## AlBAs2 (space group P3m1)
DFT-PBE results
volume: 18.5 Å³/atom

## In2Mn2O7 (space group Fd-3m), no spin
DFT-PBEsol results
volume: 10.3 Å³/atom

## rhombohedral Zn2SeTe (space group R-3m)
DFT-PBEsol results
volume: 20.4 Å³/atom

## TaF5 (space group I4/m)
r²SCAN+D3(BJ) results
volume: 13.6 Å³/atom
lab value: TaF5 (C2/m): volume = 14.23 Å³/atom (diffraction)

## alpha-trisilicon tetranitride (space group P31c), biaxial ε_∥ = -1%, (11-20) plane
PET-OMAD-S (machine-learned potential) results
volume: 10.4 Å³/atom
lab value: unstrained Si3N4 (P31c): volume = 10.49 Å³/atom (diffraction)

## Ba2ZrPbO6 (space group I4/m)
DFT-PBEsol results
volume: 15.0 Å³/atom

## MnP-type PdSn
MACE-MPA-0 (machine-learned potential) results
volume: 19.9 Å³/atom
lab value: volume = 18.74 Å³/atom (diffraction)

## orthorhombic Hf3ZrO8 (space group Amm2), biaxial ε_∥ = +1.6%, (100) plane
PET-OMAD-S+D3(BJ) (machine-learned potential) results
volume: 10.9 Å³/atom

## hexagonal SnC (tin monocarbide) (space group P63mc)
DFT-PBEsol results
volume: 15.9 Å³/atom

## 3C-carborundum (space group F-43m), biaxial ε_∥ = +2%, (001) plane
PET-MAD-S 1.6+D3(BJ) (machine-learned potential) results
volume: 10.5 Å³/atom
lab value: unstrained SiC (F-43m): volume = 10.35 Å³/atom (diffraction)

## tetragonal Hf2Au (space group I4/mmm), biaxial ε_∥ = +1.5%, (001) plane
PET-OMat-S (machine-learned potential) results
volume: 20.7 Å³/atom
lab value: unstrained Hf2Au (I4/mmm): volume = 20.19 Å³/atom (diffraction)

## trigonal InGaAlSb3 (space group P3m1)
DFT-PBEsol results
volume: 30.8 Å³/atom